Calculated properties

ordered In0.2Ga0.8N in I-4
functional: PBEsol0
calculated electronic band gap: 3.06 eV
measured: In0.2Ga0.8N (alloy, P63mc): band gap 2.58 eV (film, 51 nm, band-edge photoluminescence peak)

Cu2O in Pn-3m
functional: PBE
mean atomic volume: 13.3 A^3/atom
measured: volume 12.97 Å³/atom (diffraction)

ordered Sc0.75Al0.25N in C2/m, (001)-plane biaxial strain: -2.4%, cell clamped out of plane
functional: HSE06
calculated direct gap Eg,dir: 2.518 eV

PdSe2 in Pa-3, +1.2% uniaxial strain along [001]
functional: rev-vdW-DF2
electronic DOS in a window of about ±0.4 eV centered on the Fermi energy: 0.566 states/eV per atom
total energy per atom referenced to zero strain: 0.284 meV per atom
uniaxial normal stress (compression negative): 0.426 GPa